First-principles data

When YMgIr [Pnma] is calculated with r2SCAN meta-GGA, the volumetric mass density is 8.27 g/cm³, the energy relative to competing phases is -42 meV per atom, the energy of cohesion is 5.03 eV per atom and the total DOS at the Fermi energy is 0.42 per eV per atom.

When Cu2Al2TeSe3 [C2] is calculated with Boltzmann equation in r2SCAN, the wave-like tunneling fraction of the lattice thermal conductivity at 300 K from the Boltzmann transport equation with r2SCAN is 1.63 %, the lattice thermal conductivity anisotropy ratio κ_max/κ_min at 300 K (BTE, r2SCAN) is 1.13, the lowest directional κL at 300 K (r2SCAN, phonon BTE) is 5.40 W m-1 K-1, the mean fractional phonon linewidth at T = 300 K from r²SCAN Boltzmann transport calculations is 1.80 % and the average κL at 300 K (BTE, r2SCAN) is 5.71 W m-1 K-1.

We ran r2SCANh on Pb4ZrTi3O12 [I4mm] and found that its mean atomic volume is 13 Å^3/atom.

We ran r2SCAN+rVV10 on CsTl3Sn [Cmcm] and found that its magnetic moment is 0.0 Bohr magnetons per atom.

When post-perovskite CaPtO3 is calculated with r2SCAN meta-GGA, the volumetric mass density is 8.23 g/cm³, the energy relative to competing phases is -16 meV per atom and the energy of cohesion is 5.05 eV per atom.

When CuIn3P2S2 [P-4m2] is calculated with r2SCAN meta-GGA, the G is 30 GPa and the E-modulus is 78 GPa.

When a (0 1 0) slab of MnFe6Sn [Cmmm] is calculated with r2SCAN meta-GGA, the electron work function is 4.2 eV.

We ran Boltzmann equation in r2SCAN on Hf2ZrN4 [Cmcm] and found that its wave-like tunneling fraction of the lattice thermal conductivity at 300 K from the Boltzmann transport equation with r2SCAN is 3.86 %, its lattice thermal conductivity anisotropy ratio κ_max/κ_min at 300 K (BTE, r2SCAN) is 2.39, its lowest directional κL at 300 K (r2SCAN, phonon BTE) is 8.22 W m-1 K-1, its mean fractional phonon linewidth at T = 300 K from r²SCAN Boltzmann transport calculations is 1.66 % and its mean phonon thermal conductivity at 300 K calculated with the r2SCAN functional is 12.5 W m-1 K-1.

Experiment gives ZnMoO4 (P2/c) a band gap of 3.22 eV (wolframite) and a band gap of 3.17 eV (powder, diffuse reflectance). When beta-ZnMoO4 is calculated with HSE06 hybrid DFT, the calculated Eg (direct) is 3.55 eV and the calculated SOC-corrected band gap is 3.55 eV.

When ZnAlPSe [R3m] is calculated with derived from AMSET without the carriers' screening of phonons (r2SCAN's bands fitted to HSE06's, with spin-orbit coupling), and from the phonons' Boltzmann equation (r2SCAN+rVV10), the figure of merit zT at 900 K and optimal hole doping, with κl scaled from its 300 K value is 0.288.

We ran r2SCAN meta-GGA on the (111) surface of Pd3Cu13 [Amm2] and found that its specific surface energy is 1.5 J/m².

We ran HSE06, on the structure from r2SCAN, of the electrons alone, at long wavelengths on Ag2SnSeS2 [Cmc2_1] and found that its HSE06-calculated refractive-index anisotropy Δn is 0.158 and its index of refraction calculated with HSE06 is 2.627.

We ran DD-RSH-CAM with spin-orbit coupling on CsNaHfTe3 [C2/c] and found that its calculated band gap is 2.2 eV.

We ran r2SCAN meta-GGA on Y2SiSe [I4_1/amd] and found that its G is 50 GPa and its E-modulus is 123 GPa.

When SnO2 [I-42d] is calculated with Kwant, on bands from HSE06 with spin-orbit coupling (remark: or more), the area-specific tunnel resistance at V = 0 is 5 log₁₀ of Ω cm².

Experimentally, Mo5SiB2 (I4/mcm) has a bulk modulus of 277 GPa (single crystal, isotropic average of single-crystal elastic constants). When Mo5SiB2 [I4/mcm] is calculated with r2SCAN meta-GGA, the incompressibility is 285 GPa.

When TlRhTe2 [P-3m1] is calculated with r2SCAN+rVV10, the incompressibility is 54 GPa.

When wurtzite MgTe is calculated with r2SCAN+rVV10, the magnetic moment is 0.0 Bohr magnetons per atom.

We ran r2SCAN meta-GGA on PbSnO3 [R-3] (temperature: 900, carriers: electrons, doping: 19) and found that its AMSET electron mobility along the second-best axis at 900 K is 2 cm²/Vs, its POP share of the total electron scattering rate at 900 K (pure crystal) is 94 %, its polar optical phonon scattering rate of electrons in the pure crystal at 900 K is 655.0 per ps, its μe (n = 10¹⁹ cm⁻³, 900 K, AMSET) is 2 cm²/Vs, its electrical conductivity σ calculated with AMSET for 10¹⁹ cm⁻³ electron doping at 900 K is 2 S/cm and its AMSET power factor at 900 K and optimal electron doping along the most favourable axis is 6.8 μW/(cm K²).

When a (1 1 0) slab of NiPdSi2 [Pmc2_1] (no spin) is calculated with r2SCAN+rVV10, the electron work function is 4.8 eV.

We ran r2SCAN+rVV10 on a (3 1 0) slab of TlSe-type TlInTe2 and found that its specific surface energy is 0.4 J/m².

We ran r2SCAN+rVV10 on Cu2MgSiSeS3 [Pmn21] and found that its magnetic moment is 0.0 Bohr magnetons per atom.

We ran r2SCAN meta-GGA on a (1 0 -1) slab of Sr3PtZn3 [C2/m] and found that its electron work function is 2.6 eV.

When Pr2Tc [Pnma] (no spin) is calculated with r2SCAN meta-GGA, the formation enthalpy is 0.2 eV per atom.